First-principles data

* Al2Ga2P2BiSb (space group Pmm2): HSE calculated minimum vertical band gap 0.630 eV, arithmetic mean of the Voigt and Reuss shear moduli 39.20 GPa, E_VRH 98.02 GPa, Poisson's ratio (Voigt–Reuss–Hill average) 0.250, polycrystalline longitudinal elastic wave velocity v_l 4.923 km/s, transverse acoustic velocity v_T in polycrystalline form 2.842 km/s
* BaLi2HfSe3S (space group Cm, #8): HSE calculated minimum vertical band gap 3.442 eV, harmonic average of the effective mass of holes over crystal directions 0.741 m0
* NaYSe2 (space group P-3m1, #164), at the lattice parameters of NaInSe2: TASK calculated minimum vertical band gap 3.629 eV
* In3Ga5Se5S3 (space group P3m1, #156), +0.75% equibiaxial strain in (0001): rVV10 calculated minimum vertical band gap 0.209 eV
* Ba2SrPbSe4 (space group P2/m, #10), +2.25% (001) biaxial strain, out-of-plane dimension fixed: GW (G0W0 from HSE06) calculated minimum vertical band gap 3.282 eV
* Cu2SnCl6 (space group R3, #146), -3% equibiaxial strain in (0001): rVV10 calculated minimum vertical band gap 0.338 eV
* rutile GeO2 (space group P42/mnm), +0.8% uniaxial strain along [001]: evGW@r2SCAN calculated minimum vertical band gap 4.748 eV; vs experiment: unstrained GeO2 (rutile, P42/mnm): band gap = 4.68 eV (10 K, optical absorption)
* Rb2PdOSe (space group Imm2, #44), shear strain of +5.4% between the [010] and [001] directions: RS-DDH calculated minimum vertical band gap 3.204 eV
* gamma-InSe (space group R3m), at 6 GPa: revM06 calculated minimum vertical band gap 2.834 eV; vs experiment: InSe (rhombohedral, R3m) at ambient pressure: smallest direct gap = 1.35 eV
* SiP (space group R-3m, #166): DFT-LDA calculated minimum vertical band gap 1.868 eV; vs experiment: SiP (Cmc21): band gap = 1.71 eV
* Cs2KOI (space group P4/mmm, #123): vdW-DF3-opt1 calculated minimum vertical band gap 0.391 eV
* Ba2Mg2SeS3 (space group Pmm2, #25): r2SCAN+D3(BJ)-ATM calculated minimum vertical band gap 2.579 eV